formula, symmetry, case, theory, remark, result, expt.
ScTiVIr₂, I4̄m2, -, DFT-r2SCAN, -, θD^el 272.4 K, -
SrBi2O6, P63/mcm, "(10-11) surface, 8.8 Å film", rev-vdW-DF2, doubtful: it includes the strain energy of another functional's geometry, specific surface energy 1.14 J/m², -
Sc₈P₃S₄, C2/m, "neutral scandium vacancy (V_Sc) (next to 3 P and 3 S), 30-atom simulation cell", OFR2, -, DOS within ~0.4 eV of EF 0.391 states/eV per atom, -
Heusler Rh₂NiSn, -, "(110) surface, 6.5 Å thick layer", DFT-PBEsol, -, mean nearest-neighbor separation 2.581 angstrom; vertical distance between the film's topmost and bottommost nuclei 4.737 angstrom; shortest interatomic distance 2.547 angstrom, -
PdV2S2Se4, C2/m, "sheet, 2 layers", DFT-HSE06, -, DOS within ~0.2 eV of EF 0.147 states/eV per atom, -
MgHg2ZnS4, P3m1, "Li substituting for Hg (site 2 of 2), 1 in 8", TM, "doubtful: the moment doesn't fit the electron count, so bands are partly filled on this k-mesh", total magnetic moment per cell 0.555 Bohr magnetons; largest local spin magnetic moment μ_spin 0.052 Bohr magnetons, -
MgHfZn₂, Fm3̄m, "(110) surface, 4.6 Å thick layer", DFT-HSE06, -, workfunction 3.83 eV, -
Y₃NiSn₅, P6̄2m, "(101̄0) surface, 19.9 Å thick layer", DFT-r2SCAN, -, workfunction 3.32 eV, -
La₂Zn₄GaAl₃, C222, -, vdW-DF3-opt2, -, DOS within ~0.4 eV of EF 0.311 states/eV per atom, -
ordered In₀.₇₅Ga₀.₂₅As, Pm, "neutral native arsenic interstitial (Asᵢ), 32-atom simulation cell", PBE0, -, calculated largest eigenvalue gap in the neighborhood of the Fermi level 1.096 eV; calculated E_gap (HOMO-LUMO) 1.096 eV; total magnetic moment per cell 1 Bohr magnetons; largest local spin magnetic moment μ_spin 0.284 Bohr magnetons, "undoped In0.75Ga0.25As (alloy, F-43m): band gap 0.57 eV (12 K, band-to-band photoluminescence peak)"
Pt2STe3, C2/m, -, r²SCAN+D3(BJ), -, calculated band gap Eg 0.00 eV, -
B2 IrAl, -, "vanadium replacing iridium, 1 out of 16", PBEsol+SOC, -, DOS within ~0.4 eV of EF 0.259 states/eV per atom; total magnetic moment per cell 2.96 Bohr magnetons; largest local spin magnetic moment μ_spin 2.086 Bohr magnetons; magnitude of the largest atomic orbital magnetic moment 0.014 Bohr magnetons, -
Y₄Ge₇, P2₁, "antimony replacing germanium (Sb_Ge) (site 2 of 7), 1 out of 28", r²SCAN+D3(BJ)+SOC, doubtful: it includes the strain energy of another functional's geometry, substitutional energy 0.25 eV, -
ordered GaAs₀.₇₅Sb₀.₂₅, I4̄2m, -, HISS, -, calculated largest eigenvalue gap in the neighborhood of the Fermi level 1.336 eV; calculated E_gap (HOMO-LUMO) 1.336 eV, "GaAs0.75Sb0.25 (alloy, F-43m): band gap 1.08 eV (film, 300 K, photoemission)"
Ag2Cu, P4/mmm, -, optB88-vdW, -, DOS within ~0.4 eV of EF 0.267 states/eV per atom, -
YZr2Cu9, R-3m, -, DFT-r2SCAN, -, lattice constant a 5.019 angstrom; lattice parameter c 24.24 angstrom, -
In₃GaSbAs₃, Pm, -, DFT-PBEsol, -, average distance from As to its 4 nearest neighbors 2.623 angstrom; average distance from Sb to its 4 nearest neighbors 2.762 angstrom, -
Cs2PbCl2At2, I4/mmm, "neutral Cl vacancy, 35-atom cell, from the pure elements", DFT-r2SCAN, -, formation energy 3.56 eV, -
Mg2CdZnS4, P3m1, -, TASK, -, calculated largest eigenvalue gap in the neighborhood of the Fermi level 3.314 eV; calculated E_gap (HOMO-LUMO) 3.314 eV, -
TlSbF₆, C2/m, -, DFT-PBEsol, -, directional harmonic mean hole mass ⟨1/mh*⟩⁻¹ 2.087 m_e, -
V₁₀Co, C2/m, -, DFT-r2SCAN, -, lattice constant a 12.03 angstrom; b-axis length 4.214 angstrom; lattice parameter c 6.402 angstrom; ρ 6.675 g/cm3; mean nearest-neighbor separation 2.506 angstrom; lattice angle β of the conventional cell 119.4 °, -
MgTa₂S₄, Imm2, "neutral sulfur-on-magnesium antisite (S_Mg), 35-atom supercell, elemental reference states", rev-vdW-DF2, doubtful: it includes the strain energy of another functional's geometry, formation energy 1.89 eV, -
HfZrH₄S₄, C2/m, -, BEEF-vdW, -, cell volume per atom 20.8 Å³/atom, -
sphalerite ZnTe, -, "(110) surface, 4.3 Å thick layer", DFT-PBEsol, -, specific surface energy 0.28 J/m², "surface energy 0.56 J/m² ((110) face, fracture energy, fracture experiments)"
tetragonal scheelite BiVO₄, -, "cadmium replacing vanadium (Cd_V), 1 out of 4", AM05, -, calculated largest eigenvalue gap in the neighborhood of the Fermi level 0.715 eV; calculated E_gap (HOMO-LUMO) 0.000 eV, -
HfSn₃S₂Se₆, P2/m, "phosphorus replacing sulfur (P_S), 1 out of 4", DFT (LDA), "doubtful: the moment doesn't fit the electron count, so bands are partly filled on this k-mesh", calculated E_gap (HOMO-LUMO) 0.000 eV, -
Y₂Ir₃GaSi₄, P4̄m2, -, r²SCAN+D3(BJ)-ATM+SOC, -, DOS within ~0.4 eV of EF 0.440 states/eV per atom, -
Sc₂CoAl₄Ge₂, I4/mmm, "(100) surface, 4.0 Å thick layer", HISS, -, workfunction 4.05 eV, -
NbPtB, Cmcm, "neutral boron vacancy (V_B), 30-atom supercell, elemental reference states", DFT-r2SCAN, -, formation energy 2.43 eV, -
MgScGa, P63/mmc, "neutral Ga vacancy, 36-atom cell", HSE12s, -, DOS within ~0.4 eV of EF 0.325 states/eV per atom, -
Cd2ZnSeTe2, P3m1, "Sb substituting for Te (site 3 of 4), 1 in 16", vdW-DF, "doubtful: the moment doesn't fit the electron count, so bands are partly filled on this k-mesh", total magnetic moment per cell 0.556 Bohr magnetons; largest local spin magnetic moment μ_spin 0.209 Bohr magnetons, -
Zn₄HgSeTe₄, P1, -, vdW-DF-cx, doubtful: it includes the strain energy of another functional's geometry, mixing energy relative to Zn₅SeTe₄ and Hg₅SeTe₄ in the I4̄ structure -2.143 meV atom⁻¹, -